First-principles data

As (Pm-3m) was studied in r2SCAN+D3(BJ) (remark: doubtful), where its density of states within about 0.4 eV of the Fermi energy equals 0.247 states/eV per atom. Within WC, La4BiSe2S (Fmmm, no. 69) is found to have a density of states within about 0.4 eV of the Fermi energy of 0.596 states/eV per atom. MnCoB2 (Pmc21) (at 6 GPa) was studied in r2SCAN, where its density of states within about 0.4 eV of the Fermi energy equals 0.457 states/eV per atom, its near-E_F spin polarization equals -43.98 %, its modulus of rigidity (Hill average) equals 167.2 GPa, its polycrystalline Young's modulus (Hill) equals 420.4 GPa, its largest atomic spin magnetic moment equals 2.178 μB and its Poisson's ratio ν_H in the Hill approximation equals 0.258. Within r2SCAN, CuWS4 (P2/c, no. 13) (external pressure of 4 GPa) is found to have a density of states within about 0.4 eV of the Fermi energy of 0.462 states/eV per atom. Within optB88-vdW, VTi2Si3C6 (P3m1, no. 156) (+2% [11-20] uniaxial strain, lateral dimensions fixed) is found to have a density of states within about 0.4 eV of the Fermi energy of 0.320 states/eV per atom. Within vdW-DF-C09, V2Sn3S3Se7 (P3m1, no. 156) is found to have a density of states within about 0.4 eV of the Fermi energy of 0.479 states/eV per atom, a near-E_F spin polarization of 66.39 % and a largest atomic spin magnetic moment of 1.377 μB. Within SCAN+rVV10, Ge2S2TeSe (Pmc2_1, no. 26) is found to have a density of states within about 0.4 eV of the Fermi energy of 0.218 states/eV per atom. CoSeS (Pmn21) (spins ferromagnetic) was studied in PBEsol, where its density of states within about 0.4 eV of the Fermi energy equals 0.729 states/eV per atom, its near-E_F spin polarization equals 1.62 % and its largest atomic spin magnetic moment equals 0.228 μB. Ta3VO8 (I-42m, no. 121) was studied in r2SCAN, where its density of states within about 0.4 eV of the Fermi energy equals 0.332 states/eV per atom, its near-E_F spin polarization equals 96.31 % and its largest atomic spin magnetic moment equals 2.063 μB. Within LDA, Sn5Se6 (R-3m, no. 166) ((0001) plane strained biaxially by -1%) is found to have a density of states within about 0.4 eV of the Fermi energy of 0.450 states/eV per atom. Within SOGGA, Co3Cu8 (C2/m, no. 12) is found to have a density of states within about 0.4 eV of the Fermi energy of 0.773 states/eV per atom, a near-E_F spin polarization of -58.22 % and a largest atomic spin magnetic moment of 1.603 μB. Within LDA, V2Ti2O7 (C2/m, no. 12) is found to have a density of states within about 0.4 eV of the Fermi energy of 0.510 states/eV per atom, a near-E_F spin polarization of 95.16 % and a largest atomic spin magnetic moment of 1.798 μB. TaMo3Se7Te (P3m1, no. 156) was studied in HSE06+D3(BJ), where its density of states within about 0.4 eV of the Fermi energy equals 0.194 states/eV per atom. Ta2Mo2S7Te (P3m1, no. 156) (uniaxial strain ε = +1% along [1-100]) was studied in rev-vdW-DF2, where its density of states within about 0.4 eV of the Fermi energy equals 0.370 states/eV per atom, its energy relative to the unstrained structure equals 1.022 meV per atom and its applied uniaxial stress (σ > 0 for tension) equals 1.728 GPa. Within HSE06, V2GaS4 (I4_1/amd, no. 141) (uniaxial strain ε = -1% along [110]) (remark: doubtful: the run may have ended in a false, metastable or unconverged electronic or spin state) is found to have a density of states within about 0.4 eV of the Fermi energy of 0.162 states/eV per atom. Within LDA, Pd4Cu3Ga (Pmmm, no. 47) is found to have a density of states within about 0.4 eV of the Fermi energy of 0.266 states/eV per atom. Within r2SCAN+D3(BJ)-ATM, Ti8AgPdZn2 (I4/mmm, no. 139) (uniaxial strain ε = +1% along [001]) is found to have a density of states within about 0.4 eV of the Fermi energy of 0.675 states/eV per atom, an energy relative to the unstrained structure of 0.267 meV per atom and an applied uniaxial stress (σ > 0 for tension) of 0.599 GPa. Within PBEsol, HfMo2Si3C6 (P3m1, no. 156) (remark: doubtful: the average over energy may be far from the value at the Fermi level itself, and can even change the other way) is found to have a density of states within about 0.4 eV of the Fermi energy of 0.406 states/eV per atom. Within HSE06, VMoP2 (P6_3/mmc, no. 194) is found to have a density of states within about 0.4 eV of the Fermi energy of 0.405 states/eV per atom. When Ca2FeO3Cl (P4/nmm) is measured, the ordered moment is 3.89 μB (for Fe, at 4 K, by neutron diffraction, on a powder). Ca2FeO3Cl (P4/nmm, no. 129) ((001) plane strained biaxially by -1%) was studied in r2SCAN, where its density of states within about 0.4 eV of the Fermi energy equals 0.172 states/eV per atom, its near-E_F spin polarization equals -62.25 %, its largest atomic spin magnetic moment equals 3.906 μB, its energy relative to the unstrained structure equals 2.004 meV per atom and its ⟨σ_∥⟩ (tension positive) equals -2.064 GPa. Within r2SCAN, LaBiS (P4/nmm, no. 129) (remark: doubtful) is found to have a density of states within about 0.4 eV of the Fermi energy of 0.158 states/eV per atom. Within vdW-DF-cx, In5B2N5P2 (R3m) is found to have a density of states within about 0.4 eV of the Fermi energy of 0.235 states/eV per atom. CoNiAgSb4 (C2/m) (+1% biaxial strain in the (010) plane, other dimensions held) was studied in LDA, where its density of states within about 0.4 eV of the Fermi energy equals 0.591 states/eV per atom. Mg6Pd8PbAs (P2/m) was studied in PBEsol, where its density of states within about 0.4 eV of the Fermi energy equals 0.385 states/eV per atom. Within r2SCAN, NaGe6 (Cmcm) is found to have a density of states within about 0.4 eV of the Fermi energy of 0.277 states/eV per atom. HfTaNbWSi2 (Ama2) was studied in HSE06, where its density of states within about 0.4 eV of the Fermi energy equals 0.470 states/eV per atom. Ru5Ni2Ge4 (P3m1, no. 156) (lattice fixed to that of Co5Ni2Ge4) was studied in PBEsol, where its density of states within about 0.4 eV of the Fermi energy equals 0.634 states/eV per atom. HfTiAsSb (P6_3mc, no. 186) was studied in PBEsol, where its density of states within about 0.4 eV of the Fermi energy equals 0.658 states/eV per atom. AgTe2O5 (C2/c, no. 15) (lattice fixed to that of AgSe2O5) was studied in rev-vdW-DF2, where its density of states within about 0.4 eV of the Fermi energy equals 0.241 states/eV per atom. Within PBEsol, Fe5Pt6Pd (Cmmm) (no spin) is found to have a density of states within about 0.4 eV of the Fermi energy of 1.868 states/eV per atom. Within BEEF-vdW, SrPd4O8 (R-3m, no. 166) ((0001) plane strained biaxially by -3%) (remark: doubtful: the average over energy may be far from the value at the Fermi level itself, and can even change the other way) is found to have a density of states within about 0.4 eV of the Fermi energy of 0.886 states/eV per atom. Within revTPSS, W3ZrS7Te (P3m1, no. 156) (external pressure of 4 GPa) (remark: doubtful: the average over energy may be far from the value at the Fermi level itself, and can even change the other way) is found to have a density of states within about 0.4 eV of the Fermi energy of 0.156 states/eV per atom.